Computed values

trigonal CoAl intermetallic (space group P-3m1, #164) by rVV10 -> density of states N(E) averaged over approximately E_F ± 0.2 eV 0.858 states/eV per atom, spin polarisation near the Fermi level -47.25 %, maximum site-projected spin moment 1.751 Bohr magnetons
trigonal manganese zinc telluride MnZnTe2 (space group P-3m1, #164) by optB88-vdW (remark: not the ground state) -> minimum optical phonon frequency ω_min at the Γ point (imaginary modes negative) 78.38 1/cm
CdHgS2 (space group P3m1) by Stillinger-Weber (force field) -> mean atomic volume 25 A^3/atom
MoAsF (space group R3m), +2.25% uniaxial strain along [1-100] by r²SCAN (remark: doubtful) -> average electron effective mass 0.94 mₑ
monoclinic SnGe3Si2N8 (space group Pm, #6), [001], [010] shear strain component = +3% by GGA-PBE -> mean nearest-neighbour distance 1.802 Å, minimum first-shell distance around N 1.702 Å, longest N bond length in the first coordination shell 2.033 Å
perovskite CaRuO3, -1.6% strain applied along the [100] axis by GGA-PBEsol -> mean atomic volume 11 A^3/atom; vs measured: unstrained CaRuO3 (Pnma): volume 11.29 Å³/atom (diffraction)
Y2O3 (space group R-3c), +0.75% biaxial strain in the (0001) plane by GGA-PBE -> calculated smallest direct gap 4.449 eV; vs measured: unstrained Y2O3 (Ia-3): band gap 5.5 eV
rhombohedral lithium tantalum oxide LiTaO3 (space group R-3c, #167), +3% (0001) biaxial strain by r²SCAN -> out-of-plane strain ε_⊥ for the (0001) orientation -2.057 %
monoclinic PbCd5S2Se4 (space group Cm, #8), +1.5% strain applied along the [010] axis by GGA-PBEsol -> average electron effective mass 0.20 mₑ
PbSi4CGe4 (space group R3m) by r²SCAN -> mean atomic volume 21 A^3/atom
monoclinic calcium gallium oxide CaGa4O7 (space group C2/c, #15), +1% (001) biaxial strain by GGA-PBE (remark: doubtful) -> hole effective mass (harmonic mean over directions) 1.761 mₑ
trigonal Ga2AlNAs2 (space group P3m1, #156), +1.5% (0001) biaxial strain, out-of-plane dimension fixed by GGA-PBEsol -> density of states N(E) averaged over approximately E_F ± 0.2 eV 0.105 states/eV per atom
trigonal lanthanum yttrium oxide LaYO3 (space group P3m1, #156) by GW (G0W0 from PBE) -> calculated smallest direct gap 6.092 eV
SnSSe, freestanding sheet, under an in-plane biaxial strain of +2% by HSE -> calculated band gap E_g 1.8 eV
InGaPSb (space group P3m1), -0.8% biaxial strain in the (0001) plane by PET-OMAD-S (machine-learned potential) -> mean atomic volume 27 A^3/atom
rhombohedral indium gallium aluminum oxide InGaAl2O6 (space group R3, #146) by GGA-PBEsol -> unit-cell edge length a 5.008 Å, unit-cell edge length c 13.56 Å, density 5.657 g/cc, mean nearest-neighbour distance 1.913 Å
thortveitite-type In2Ge2O7 by HSE06@PBE -> calculated band gap E_g 3.4 eV; vs measured: band gap 4.43 eV
B2 NiAl (space group Pm-3m), +2% uniaxial strain along [111] by PET-OMAD-S (machine-learned potential) (remark: without LO-TO splitting) -> highest optical phonon frequency at Γ 301 1/cm
ZrMoCo6 (space group Pmm2) by EAM (force field) (remark: without LO-TO splitting) -> highest optical phonon frequency at Γ 306 1/cm
orthorhombic tantalum vanadium oxide TaVO5 (space group Cmmm, #65) by GGA-PBE -> density 4.212 g/cc, mean nearest-neighbour distance 1.844 Å, unit-cell edge length a 7.348 Å, b lattice parameter 9.238 Å, unit-cell edge length c 7.245 Å, V-site bond length averaged over the 5 nearest neighbours 1.845 Å
hexagonal Y3Mn8Pb4 intermetallic (space group P63mc, #186) by GGA-PBE -> net spin moment 1.1 μB per atom
trigonal Al3P2As (space group P3m1, #156), fixed Ga3P2As cell by r²SCAN (remark: without LO-TO splitting) -> highest optical phonon frequency at Γ 449 1/cm
MgPbPt6O8 (space group Pm-3) by MACE-MPA-0 (machine-learned potential) -> minimum optical phonon frequency ω_min at the Γ point (imaginary modes negative) 73.61 1/cm
rhombohedral tin bismuth tantalum oxide Sn2BiTaO6 (space group R-3, #148), fixed Pb2BiTaO6 cell by PBE0@PBE -> calculated band gap E_g 3.8 eV
MgCo2O3 (space group P3m1), at 16 GPa by RPBE -> net spin moment 0.8 μB per atom
tetragonal ZrSi5N8 (space group I-4, #82) by PET-OMat-S+D3(BJ) (machine-learned potential) -> minimum optical phonon frequency ω_min at the Γ point (imaginary modes negative) 52.96 1/cm
trigonal Nb2O3Se (space group P3m1, #156), +1.5% (0001) biaxial strain by PBE+D3(BJ) -> out-of-plane strain ε_⊥ for the (0001) orientation -0.682 %
hexagonal niobium phosphide NbP (space group P-6m2, #187) by optB88-vdW -> minimum optical phonon frequency ω_min at the Γ point (imaginary modes negative) 316.9 1/cm
cubic cadmium antimonide CdSb (space group F-43m, #216) by GGA-PBE -> formation enthalpy 0.2 eV atom⁻¹; vs measured: CdSb (Pbca): formation enthalpy -15.1 kJ/mol (298 K)
CuS (space group F-43m) by SCAN -> calculated band gap E_g 0.0 eV
HfZr3Se8 (space group C2/m), +3.6% shear strain between [100] and [010] by PET-OMat-S (machine-learned potential) -> total energy per atom referenced to zero strain 6.090 meV atom⁻¹, shear stress τ 2.227 GPa
rhombohedral SnSi4C5 (space group R3m, #160) by GGA-PBE -> formation enthalpy 0.1 eV atom⁻¹